[SevenNet-l3i5+D3(BJ) (machine-learned potential)] ordered Cd0.5Zn0.5Te (R3m): V/N = 31.4 Å³/atom
[LDA] ordered GaP0.5As0.5 (Pmn21): V/N = 20.9 Å³/atom
[PET-OMat-S (machine-learned potential)] ordered Ta0.5Nb0.5N (P-6m2): V/N = 10.8 Å³/atom
[GGA-PBE] NaCl-type gadolinium nitride: V/N = 15.5 Å³/atom; vs experiment: volume = 15.62 Å³/atom (diffraction)
[GGA-PBE] NbW6 (Fmmm): V/N = 16.4 Å³/atom
[GGA-PBEsol] TiVO4 (Pc): V/N = 10.0 Å³/atom
[PET-OMAD-S (machine-learned potential)] BaCuP (P63/mmc): V/N = 22.5 Å³/atom
[PET-OMAD-S (machine-learned potential)] In4GaP3As2 (P1): V/N = 25.4 Å³/atom
[LDA] Cs2Se3 (Cmc21): V/N = 33.3 Å³/atom; vs experiment: volume = 37.86 Å³/atom (diffraction)
[GGA-PBEsol] InBAl8As6Sb4 (Pm): V/N = 24.8 Å³/atom
[GGA-PBEsol] SrPd2As2 (I4/mmm): V/N = 19.4 Å³/atom
[GFN1-xTB (tight binding)] ordered Sn0.5Ge0.5 (I-4m2): V/N = 28.5 Å³/atom
[PET-OMat-S+D3(BJ) (machine-learned potential)] ordered WS0.5Se1.5 (P2/m): V/N = 19.4 Å³/atom
[GGA-PBEsol] ScIn3O6 (R3): V/N = 12.7 Å³/atom
[MACE-MPA-0 (machine-learned potential)] ordered Sn0.5Ge0.5O2 (P-421m): V/N = 11.1 Å³/atom
[rVV10] ordered W0.5Mo0.5O3 (Pmc21): V/N = 12.9 Å³/atom
[r2SCAN+D3(BJ)] germanium disulfide (GeS2) (P42/nmc): V/N = 22.1 Å³/atom; vs experiment: GeS2 (I-42d): volume = 22.88 Å³/atom (diffraction)
[PET-OMat-S+D3(BJ) (machine-learned potential)] Bi3SbS4Br4 (Pm): V/N = 26.7 Å³/atom
[LDA] 4H-cadmium iodide: V/N = 33.4 Å³/atom; vs experiment: CdI2 (P3m1): volume = 35.45 Å³/atom (diffraction)
[MACE-MPA-0 (machine-learned potential)] Zn4TeSeS2 (P-42m): V/N = 23.4 Å³/atom
[SevenNet-l3i5 (machine-learned potential)] CsAuIBr2 (Fmmm) (remark: doubtful): V/N = 39.0 Å³/atom
[GGA-PBE] Y2InGaAl2N6 (P1): V/N = 13.8 Å³/atom
[LDA] ditantalum silicide (Ta2Si) (I4/mcm): V/N = 15.5 Å³/atom
[GGA-PBE] Na3LiH8O4Cl4 (C2/m): V/N = 13.8 Å³/atom
[GGA-PBE] IrSnO4 (Cmmm): V/N = 11.9 Å³/atom
[PBE+D3(BJ)] yttrium oxyiodide (YOI) (P4/nmm): V/N = 23.3 Å³/atom
[GGA-PBE] In5AlN4AsP (Cm): V/N = 18.3 Å³/atom
[PET-OMAD-S (machine-learned potential)] TiNbGe2Si2 (F222): V/N = 14.9 Å³/atom
[rev-vdW-DF2] Hf3S2Se2Te2 (C2/m): V/N = 25.9 Å³/atom
[GGA-PBE] LiAg (P63/mmc): V/N = 16.6 Å³/atom; vs experiment: LiAg (Pm-3m): volume = 15.90 Å³/atom (diffraction)
[PBE+D3(BJ)] SbGaSe2Te (C2/m): V/N = 25.4 Å³/atom
[GGA-PBEsol] EuFe2As2 (I4/mmm): V/N = 16.0 Å³/atom; vs experiment: volume = 18.50 Å³/atom (diffraction)